First-principles data

LaTi7O12 (Im-3), on the lattice of LaMn7O12
functional: r2SCAN
calculated energy gap: 0.00 eV

scandium iron boride (ScFe₃B₂) (P6/mmm)
functional: WC
calculated energy gap: 0.00 eV

Cs2YScSe4 (P-3m1), on the lattice of Cs2YScS4
functional: vdW-DF3-opt2
calculated energy gap: 1.41 eV

Y8C2BiPb3 (Amm2), +0.8% biaxial strain in the (001) plane
functional: HSE06
calculated energy gap: 0.00 eV

MnBi2S4 (C2/m), spins ferromagnetic
functional: r2SCAN
calculated energy gap: 1.20 eV

C5H5NTe3 (P-1), +2.4% biaxial strain in the (001) plane, other dimensions held
functional: HSE06+D3(BJ)
calculated energy gap: 0.80 eV

SnGe₄C₇ (P3m1)
functional: HSE06
calculated energy gap: 0.00 eV

Ba4MnCuSi6 (Fmm2)
functional: r2SCAN
remark: not the ground state
calculated energy gap: 0.00 eV

intermetallic MgZrPt₄Ga₂ (Amm2)
functional: r2SCAN+rVV10
calculated energy gap: 0.00 eV

intermetallic Co₃CuAl₂ (P3m1)
functional: PBEsol
calculated energy gap: 0.00 eV

GeS (Pmma)
functional: r2SCAN+rVV10
remark: doubtful: the gap is so narrow that the bands may be crossed or inverted
calculated energy gap: 0.05 eV
expt.: GeS (orthorhombic layered, Pnma): band gap 1.69 eV (80 K, optical absorption)

intermetallic Ta₈Co₃NiAl₁₂ (R3̄m), at 2.5 GPa
functional: r2SCAN
calculated energy gap: 0.00 eV

intermetallic Sc₂Pd₄ZnIn (C2/m), C2/m order
functional: PBEsol
calculated energy gap: 0.00 eV

molybdenum indium carbide (Mo₃InC₂) (P6₃/mmc)
functional: PBEsol
calculated energy gap: 0.00 eV

barium titanium hydride (BaTiH₄) (R3̄m)
functional: PBEsol
calculated energy gap: 0.00 eV

USb (Pm-3m)
functional: PBEsol
calculated energy gap: 0.00 eV
expt.: USb (NaCl type, Fm-3m): band gap 0 eV (metallic, no gap)

intermetallic TiCu₃ (Pm3̄m)
functional: HISS
calculated energy gap: 0.00 eV

Sc₄CPb₂ (I4/mmm)
functional: HSE06
calculated energy gap: 0.00 eV

intermetallic CaCd (Pnma)
functional: TPSS
calculated energy gap: 0.00 eV

intermetallic FePt₅ (P4/mmm), spins 120° spiral
functional: PBEsol
calculated energy gap: 0.00 eV

C10H4N4S4 (P21/c), at 2 GPa
functional: DD-RSH-CAM
calculated energy gap: 3.11 eV
expt.: C10H4N4S4 (P21/c) at ambient pressure: optical gap 2.61 eV (powder, diffuse reflectance)

KNbO3 (Pm-3m), +0.5% uniaxial strain along [001]
functional: HISS
calculated energy gap: 3.52 eV

rubidium magnesium cadmium fluoride (Rb₂MgCdF₆) (Fm3̄m), +2% biaxial strain in the (001) plane
functional: PBEsol+D3
calculated energy gap: 4.80 eV

In₂PAs (Pm)
functional: HSE06
calculated energy gap: 0.90 eV